At the PBEsol level, ZrTiO4 (space group C2/m) (-1.5% biaxial strain in the (001) plane, other dimensions held) shows an effective mass of electrons of 0.71 m_0.
At the PBE level, CaSn (space group Cmcm) (+2% uniaxial strain along [001]) shows a longest Ca bond length in the first coordination shell of 3.808 Å and an average strain perpendicular to the loading direction of -0.494 %.
According to r2SCAN, Ta2O5 (space group C2/m) has a volume per atom of 17.5 Å³/atom. Measurements on Ta2O5 (Pmmm) find a volume of 12.73 Å³/atom (diffraction).
According to PET-OMAD-S (machine-learned potential), BaCaAsI (space group Pmm2) has a lowest q = 0 optical phonon frequency ν_opt (minus sign if imaginary) of 21.78 cm⁻¹.
According to PET-OMAD-S (machine-learned potential), m-Ni₄B₃ (-3% biaxial strain in the (100) plane) has an E_strain of 18.69 meV per atom and an average in-plane stress (tensile positive) of -12.64 GPa.
At the PW91 level, Zn₂SnSiO₆ (space group R3) (+1.2% biaxial strain in the (0001) plane) shows an effective mass of electrons of 0.25 m_0.
According to PBE+rVV10L, SnSi₂ (space group P3m1) has a volume per atom of 24.9 Å³/atom.
According to PBEsol, Bi2RuVO6 (space group P4/mmm) (at 4 GPa) has a density of states within about 0.2 eV of the Fermi energy of 0.616 states/eV per atom, a spin polarization near the Fermi level of 54.06 % and a max. atomic spin moment ms of 0.975 μ_B.
At the PBE+U level, Cd₂Fe₂OF₆ (space group Fd-3m) shows a lattice constant a of 10.56 Å.
At the HSE06+D3(BJ) level, ScInN₂ (space group R-3m) (+1.5% uniaxial strain along [1-100]) (remark: doubtful: it includes the strain energy of another functional's geometry) shows an E_strain of 10.43 meV per atom.
According to LDA, Hf3ZrO8 (space group C2/m) (-2% biaxial strain in the (001) plane) (remark: doubtful) has an effective mass of electrons of 0.72 m_0.
At the PBE level, TaCoAgZn (space group P4mm) (at 8 GPa) shows a density of states within about 0.2 eV of the Fermi energy of 0.770 states/eV per atom.
At the PBEsol level, Fe₅ZnO₈ (space group F-43m) (+1% uniaxial strain along [111], other dimensions held) (remark: not the ground state) shows an avg. NN distance rNN of 1.920 Å, a shortest center-to-vertex distance in the O coordination polyhedron of 1.909 Å and a longest O bond length in the first coordination shell of 1.950 Å.
At the r2SCAN level, Pb₃CdSnS₅ (space group I4mm) (remark: doubtful: it includes the strain energy of another functional's geometry) shows a formation energy of -0.61 eV atom⁻¹.
According to HSE06@PBE, a 2D sheet of GaTe has a calculated min. direct gap of 2.725 eV.
At the PBE+D3(BJ) level, a sheet of Ga2STe2 (remark: doubtful) shows a vacuum work function of 5.45 eV.